Computed values

Formula, Symmetry, System, Method, Remark, Highest zone-center phonon [cm-1], experiment
scheelite-type ZnCaF₄, -, -, DFT (r2SCAN), without LO-TO splitting, 481, "highest zone-centre phonon = 474 cm⁻¹ (scheelite, single crystal, 300 K, Raman scattering)"
Li2CdGeSe2Te2, Fmm2, +2% biaxial strain in the (010) plane, PBEsol+D3, without LO-TO splitting, 405, -
intermetallic Y₅RuAl₄, P4/mmm, -, PET-MAD-S 1.6 (machine-learned potential), without LO-TO splitting, 244, -
RbAuSeS2, C2/c, -, DFT (r2SCAN), without LO-TO splitting, 362, -
Hg₂SSe, Pmn2₁, -, DFT (r2SCAN), without LO-TO splitting, 254, -
HfSi5C6, R3, -, DFT (r2SCAN), without LO-TO splitting, 890, -
La4N2O3, C2/m, -, DFT (PBEsol), without LO-TO splitting, 569, -
manganese copper molybdenum oxide (Mn₂CuMoO₆), R3, -, DFT (r2SCAN), doubtful; without LO-TO splitting, 659, -
intermetallic Hf₄Au₄InGa₃, P-43m, -, PET-OMAD-S (machine-learned potential), without LO-TO splitting, 195, -
intermetallic Hf₃Bi₂, R-3m, -, DFT (PBEsol), without LO-TO splitting, 162, -
NbTaAu₂Ag₄S₈, P-4m2, -, DFT (r2SCAN), without LO-TO splitting, 394, -
intermetallic TiTaWGa, F-43m, -, DFT (PBEsol), without LO-TO splitting, 244, -
MoZn3Ga3, R-3m, -, PET-MAD-S 1.6 (machine-learned potential), without LO-TO splitting, 268, -
NbCoCuAl, F-43m, -, PET-OMAD-S (machine-learned potential), without LO-TO splitting, 295, -
potassium sodium mercury telluride (KNaHgTe₂), I-4m2, -, DFT (PBEsol), without LO-TO splitting, 200, -
YHfZr, P3m1, -, SevenNet-l3i5 (machine-learned potential), without LO-TO splitting, 140, -
Y3PdAg2, P4/mmm, -, DFT (PBEsol), without LO-TO splitting, 165, -
B19 AuTi, -, -1% isotropic strain within the (100) plane, EAM (force field), without LO-TO splitting, 215, -
2H-TaSe₂, P6₃/mmc, under uniaxial strain of +0.8% in the [1-100] direction, rVV10, without LO-TO splitting, 248, -
calcium nickel carbide (CaNiC₂), Amm2, -, MACE-MPA-0 (machine-learned potential), without LO-TO splitting, 1510, -
intermetallic MoTi, Pm-3m, -, HSEsol, without LO-TO splitting, 253, -
potassium cadmium telluride (K₂CdTe₂), Ibam, -, PET-MAD-S 1.6 (machine-learned potential), without LO-TO splitting, 161, -
hafnium iron nickel silicide (HfFeNiSi₂), I-4m2, -, DFT (PBEsol), without LO-TO splitting, 528, -
titanium aluminum tantalum carbide (TiAlTa₂C₄), P2/m, -, PET-MAD-S 1.6 (machine-learned potential), without LO-TO splitting, 775, -